We ran r2SCAN on GaSi [I-4m2, #119] and found that its formation enthalpy is 0.4 eV atom⁻¹.
When Cd3Hg2Se5 [I-4m2] is calculated with Stillinger-Weber (force field), the average volume per atom is 28 A^3/atom.
When BiP [P63mc, #186] is calculated with PBEsol, the formation enthalpy is 0.2 eV atom⁻¹.
When As2In4PSb [Pm, #6] is calculated with mBJ (remark: doubtful: the gap is so narrow that the bands may be crossed or inverted), the theoretical E_g^dir is 0.037 eV.
When Ba2CaTi3O9 [Amm2] (-0.75% biaxial strain in the (001) plane) is calculated with PBE, the E(ε) − E(0) is 1.523 meV per atom and the average of the two in-plane principal stresses (tension taken as positive) is -2.430 GPa.
We ran LDA on γ-GaSe [R3m] (+2.4% biaxial strain in the (0001) plane, other dimensions held) (remark: without LO-TO splitting) and found that its highest phonon wavenumber at q = 0 (without LO–TO splitting) is 306 1/cm. As measured, unstrained GaSe (γ, R3m) has a highest zone-centre phonon of 307.4 cm⁻¹ (single crystal, 298 K, A1 mode, Raman scattering).
When HfZr2C3 [I4/mmm] is calculated with PBE, the ρ_0λ along c is 34.03 10⁻¹⁶ Ω m².
We ran AM05 on cubic Ba2BiO6Ta (+1% [111] uniaxial strain) and found that its E(ε) − E(0) is 0.423 meV per atom and its uniaxial stress (tension positive) is 0.888 GPa.
We ran rSCAN on F2Fe2OS2Sr2 [I4/mmm, #139] (remark: doubtful: it includes the strain energy of another functional's geometry) and found that its formation enthalpy is -2.4 eV atom⁻¹.
We ran r2SCAN on LaMnSi [P4/nmm, #129] (ferromagnetic configuration) and found that its average DOS within approximately ±0.4 eV of the Fermi level is 0.664 states/eV per atom, its spin polarization P close to the Fermi level is -53.59 % and its largest on-site spin moment is 2.238 μB. Measurements on LaMnSi (P4/nmm) find an ordered moment of 3.27 μB (powder, for Mn, 1.4 K, neutron diffraction).
When LaPdSb2 [P4/nmm, #129] is calculated with r2SCAN, the average DOS within approximately ±0.2 eV of the Fermi level is 0.630 states/eV per atom.
We ran PET-MAD-S 1.6 (machine-learned potential) on HfO8Zr3 [I-42m, #121] (-2% [110] uniaxial strain) and found that its E(ε) − E(0) is 3.536 meV per atom and its uniaxial stress (tension positive) is -5.164 GPa.
We ran LDA on NaICl2 [R-3m] (remark: doubtful: the cell is unstable against strain in DFT) and found that its c11 is 17.59 GPa, its c12 is 31.00 GPa, its c13 is 7.57 GPa, its c33 is 30.34 GPa and its c44 is 10.38 GPa.
We ran PBE on an atomically thin sheet of MoSe2 and found that its theoretical energy gap is 1.6 eV.
We ran SCAN on ZrNbSi4 [Amm2] (remark: doubtful: it includes the strain energy of another functional's geometry) and found that its formation enthalpy is -0.5 eV atom⁻¹.
We ran PBE+D3(BJ) on HfPd2Se2Te4 [P3m1, #156] and found that its average volume per atom is 24 A^3/atom.